DFT results

rVV10+SOC gives ordered Mg0.5Cd0.5S0.25Te0.75 [Pmm2] a lowest zone-center optical phonon frequency (negative if imaginary) of 33.38 1/cm. MACE-MPA-0 (machine-learned potential) predicts that Ti2Zn [P63/mmc] has a lowest zone-center optical phonon frequency (negative if imaginary) of 61.83 1/cm. GGA-PBEsol gives ordered Ba0.5Sr0.5HfO3 [R3] (at 2.5 GPa) a lowest zone-center optical phonon frequency (negative if imaginary) of 107.8 1/cm, an average ε∞ of 4.090, a long-wavelength refractive index n∞ averaged over polarisation directions of 2.022 and a Δn (ne − no) of -0.083. HSE gives SrAl2S4 [I422] a lowest zone-center optical phonon frequency (negative if imaginary) of 61.27 1/cm. vdW-DF2 predicts that ZnAl2HfN4 [I-42m] has a lowest zone-center optical phonon frequency (negative if imaginary) of 160.0 1/cm. GGA-PBEsol predicts that Ir2TiAl4 [R-3m] (on the lattice of Ir2CuAl4) has a lowest zone-center optical phonon frequency (negative if imaginary) of 89.07 1/cm. HSE gives Sc2PN [P4/mmm] a lowest zone-center optical phonon frequency (negative if imaginary) of -205.7 1/cm. MACE-MPA-0 (machine-learned potential) gives InPOS3 [P1] a lowest zone-center optical phonon frequency (negative if imaginary) of 64.58 1/cm. GGA-PBEsol gives SrInClBr2 [P2_1/m] a lowest zone-center optical phonon frequency (negative if imaginary) of 27.64 1/cm, an average ε∞ of 4.069 and a long-wavelength refractive index n∞ averaged over polarisation directions of 2.017. r²SCAN gives B11 TiCu a lowest zone-center optical phonon frequency (negative if imaginary) of 180.5 1/cm. GGA-PBEsol predicts that ZrTa2NbB4 [Pmm2] has a lowest zone-center optical phonon frequency (negative if imaginary) of 122.8 1/cm, an EPC constant λ of 0.230 and an electron mean free path at 300 K of 13.14 nm. r²SCAN predicts that ordered Hf0.5Zr0.5MoGe [I4mm] has a lowest zone-center optical phonon frequency (negative if imaginary) of 103.7 1/cm. HSE predicts that gadolinium pyrosilicate [C2/m] (-0.75% biaxial strain in the (100) plane) has a lowest zone-center optical phonon frequency (negative if imaginary) of 76.87 1/cm. vdW-DF-cx predicts that D022 vanadium trialuminide has a lowest zone-center optical phonon frequency (negative if imaginary) of 227.9 1/cm. GGA-PBEsol predicts that Al5N2P3 [Imm2] has a lowest zone-center optical phonon frequency (negative if imaginary) of 115.6 1/cm. PET-OMat-S (machine-learned potential) predicts that Zn6SeTe5 [P3m1] has a lowest zone-center optical phonon frequency (negative if imaginary) of 25.17 1/cm, an average lattice thermal conductivity at 300 K of 6.927 W m-1 K-1, a lattice thermal conductivity perpendicular to the c axis at 300 K of 7.366 W m-1 K-1, a c-axis phonon thermal conductivity κph at T = 300 K of 6.050 W m-1 K-1 and a directionally averaged lattice thermal conductivity at 300 K without isotope scattering of 7.111 W m-1 K-1. GGA-PBEsol gives CdSc2ZrO [P4/mmm] (on the lattice of MgSc2ZrO) a lowest zone-center optical phonon frequency (negative if imaginary) of 124.1 1/cm, a basal-plane resistivity due to electron-phonon scattering at 300 K of 28.17 μΩ-cm, a c-axis ρe-ph at 300 K of 22.88 μΩ-cm, an EPC constant λ of 0.272 and an electron mean free path at 300 K of 6.828 nm. r²SCAN predicts that zircon-type lutetium phosphate [I4_1/amd] has a lowest zone-center optical phonon frequency (negative if imaginary) of 120.0 1/cm, an average lattice thermal conductivity at 300 K of 15.54 W m-1 K-1, a lattice thermal conductivity perpendicular to the c axis at 300 K of 14.20 W m-1 K-1, a c-axis phonon thermal conductivity κph at T = 300 K of 18.22 W m-1 K-1 and a directionally averaged lattice thermal conductivity at 300 K without isotope scattering of 15.56 W m-1 K-1. As measured, LuPO4 (I41/amd) has a thermal conductivity of 11.97 W/(m K) (polycrystal, 98% dense, 293 K, from thermal diffusivity and specific heat). PET-OMAD-S (machine-learned potential) gives Mg2Pt4Pd2B [I4/mmm] a lowest zone-center optical phonon frequency (negative if imaginary) of 63.23 1/cm. r²SCAN gives Sc6AlN7 [I4/mmm] a lowest zone-center optical phonon frequency (negative if imaginary) of -133.8 1/cm. PET-MAD-S 1.6 (machine-learned potential) predicts that SrRu2O6 [P-31m] (+1.6% biaxial strain in the (10-10) plane) has a lowest zone-center optical phonon frequency (negative if imaginary) of 103.8 1/cm. vdW-DF-C09 gives HfW2S6 [P-31m] a lowest zone-center optical phonon frequency (negative if imaginary) of -76.11 1/cm. HSE gives LaTiPd2Zn [I-4m2] a lowest zone-center optical phonon frequency (negative if imaginary) of 74.61 1/cm. HSE predicts that Zr2Ni2Sn [Cmmm] (-0.75% biaxial strain in the (010) plane) has a lowest zone-center optical phonon frequency (negative if imaginary) of 94.57 1/cm.